First-principles data

Pb₂SSe [Pmm2] by hybrid DFT (HSE06) => theoretical E_gap 0.97 eV [experiment: PbS0.5Se0.5 (alloy, Fm-3m): band gap 0.33 eV (300 K)]
(110)-oriented PbSn₄Te₅ surface [I4/mmm], 12.9 Å thick layer by hybrid DFT (HSE06) => theoretical E_gap 0.96 eV
Pb2SO5 [C2/m] by PW91 => theoretical E_gap 2.95 eV
Sb₂Se₃ [Pnma], ultrathin sheet, 2-layer slab by HSE03 => theoretical E_gap 1.08 eV [experiment: bulk Sb2Se3 (Pnma): band gap 1.18 eV (298 K)]